DFT results

The point defect Va_Ga^{0} in AlGaMg3N4 in Cc (36-atom supercell, elemental reference states) was studied in r²SCAN, where its formation energy E_f equals 5.47 eV. Within LDA+U, the point defect Pb_Mo in wolframite-type MoMgO4 (1 of 4 replaced) is found to have a calculated width of the largest electronic gap close to E_F of 2.402 eV and a calculated gap between the highest occupied and lowest unoccupied levels of 0.020 eV. Experimentally, undoped MoMgO4 (C2/m) has a band gap of 4.97 eV (single crystal, optical absorption edge). The (110) surface of Tl4ZrTe4 in C2/m (16.2 Å film) was studied in TM, where its IP equals 4.47 eV. Within HSE, Ta substituting for Nb in VNbO4 in Pmma (1 in 4) (remark: doubtful) is found to have a calculated width of the largest electronic gap close to E_F of 1.239 eV. The (110) facet of Al2NiIr2Ru3 in P4/mmm (9.6 Å thin film) was studied in MS1, where its workfunction equals 4.99 eV. Within GGA-PBEsol, Ni substituting for Ag in chalcopyrite AgAlSe2 in I-42d (1 in 8) is found to have a net spin magnetization integrated over the cell of 0.998 μ_B and a largest on-site spin moment of 0.732 μ_B. The point defect Zn_Pt in PtTe in R-3m (1 of 14 replaced) was studied in r2SCAN+rVV10, where its length of lattice vector a equals 3.972 Å, its unit-cell edge length c equals 20.16 Å, its average distance from the dopant site to its 6 nearest neighbors equals 2.686 Å and its relative change in volume per atom equals 0.044 %. The point defect Va_Cu^{0} (site 1 of 3) in Cu5Au3 in Cmmm (copper-rich, 32 atoms/cell) was studied in GGA-PBEsol, where its formation energy E_f equals 1.03 eV. The point defect Va_S^{0} (site 1 of 2) in Zn3SSe2 in P3m1 (cell size N_atoms = 36) was studied in HSE, where its calculated width of the largest electronic gap close to E_F equals 2.231 eV and its calculated gap between the highest occupied and lowest unoccupied levels equals 2.231 eV. Sr4SnS5 in I4/m was studied in DFT-LDA, where its formation enthalpy equals -1.95 eV atom⁻¹. The point defect Br_C in AlTi3C in R-3m (1 of 7 replaced) was studied in DFT-LDA (remark: doubtful: it includes the strain energy of another functional's geometry), where its ΔE_sub equals 4.45 eV. The (11-20) surface of MgCd3SeTe3 in P3m1 (11.3 Å film) was studied in r²SCAN, where its conduction band minimum below the vacuum level equals 3.80 eV.